DFT results

* ordered Mg$_{0.5}$Cd$_{0.25}$Zn$_{0.25}$S (P4/mmm, no. 123): PBEsol lowest q = 0 optical phonon frequency ν$_{opt}$ (minus sign if imaginary) -33.98 cm^-1
* rhombohedral tungsten disulfide, +2% equibiaxial strain in (10$\bar{1}$0): PBE+D3(BJ) cell length c 18.49 Å, volumetric mass density 7.629 g cm⁻³, mean nearest-neighbour distance 2.403 Å, distance from tungsten to the closest atom in its first coordination shell 2.403 Å, d$_{max}$ from W to its first coordination shell 2.420 Å, strain perpendicular to the (10$\bar{1}$0) plane -0.542 % [measured: unstrained WS2 (3R, R3m): a = 3.16, c = 18.45 Å, density 7.73 g/cm³]
* ordered In$_{0.5}$Al$_{0.5}$Sb (P$\bar{4}$m2, no. 115): PBE+D4 conduction-band effective mass 0.04 m₀
* Ge3 Hf1 O8 (Cm, no. 8): PBEsol atomic volume 12 Å3/atom
* Al1 Ga1 In5 N7 (R3m, no. 160), -1.2% equibiaxial strain in (0001): PBE atomic volume 14 Å3/atom
* In2AlSbAs2 (I-4m2), -2% biaxial strain in the (001) plane: PBE unit cell dimension a 4.284 Å, cell length c 18.89 Å, volumetric mass density 5.058 g cm⁻³, mean nearest-neighbour distance 2.618 Å, distance from arsenic to the closest atom in its first coordination shell 2.523 Å, d$_{max}$ from As to its first coordination shell 2.671 Å
* titanium nickel tin (TiNiSn) (F$\bar{4}$3m, no. 216), lattice parameters set to HfNiSn values: PBEsol calculated electronic band gap 0.4 eV
* ordered In$_{0.75}$Ga$_{0.25}$P$_{0.25}$As$_{0.75}$ (Pmm2, no. 25), -1% equibiaxial strain in (001): PBEsol unit cell dimension a 4.145 Å, cell length b 8.315 Å, cell length c 5.999 Å, volumetric mass density 5.380 g cm⁻³, mean nearest-neighbour distance 2.497 Å, distance from indium to the closest atom in its first coordination shell 2.535 Å
* Ge1 Sb2 Se4 (R$\bar{3}$m, no. 166): LAK DOS within ~0.2 eV of E$_{F}$ 0.336 states/eV per atom
* ordered Co$_{2}$Hf$_{0.5}$Zr$_{0.5}$V$_{2}$ (Cmmm, no. 65): r2SCAN DOS within ~0.2 eV of E$_{F}$ 0.616 states/eV per atom
* ordered In$_{0.5}$Ga$_{0.5}$Se$_{0.5}$Te$_{0.5}$ (Cm, no. 8): PBEsol distance from gallium to the closest atom in its first coordination shell 2.743 Å, d$_{max}$ from Ga to its first coordination shell 2.994 Å
* Co3 Fe1 Ni2 (P3m1, no. 156): PBEsol (remark: doubtful) DOS within ~0.4 eV of E$_{F}$ 1.180 states/eV per atom, electron spin polarization in an energy window around E$_{F}$ -41.93 %
* ordered Ga$_{0.5}$Al$_{0.5}$As$_{0.5}$Sb$_{0.5}$ (R3m, no. 160), +2% strain along the [0001] axis, no transverse cell relaxation: PET-OMat-S (machine-learned potential) strain energy 3.644 meV atom⁻¹, longitudinal stress in uniaxial tension (+) or compression (−) 2.117 GPa
* SiO2 (P1), -1% biaxial strain in the (001) plane: PBEsol strain energy 0.990 meV atom⁻¹, average in-plane normal stress (+ tensile, − compressive) -0.773 GPa
* PtNiGe (Pm), -1% uniaxial strain along [001]: PBEsol unit cell dimension a 6.223 Å, cell length b 3.515 Å, cell length c 6.317 Å, volumetric mass density 13.32 g cm⁻³, mean nearest-neighbour distance 2.374 Å, distance from platinum to the closest atom in its first coordination shell 2.398 Å
* cuprous chromite (CuCrO$_{2}$) (C2/m, no. 12): PBEsol+U largest on-site spin moment 2.761 μB [measured: CuCrO2 (R-3m): ordered moment 2.8 μB (for Cr, give or take 0.2, the largest moment of an elliptical helix, at 5 K, by neutron diffraction, on a single crystal)]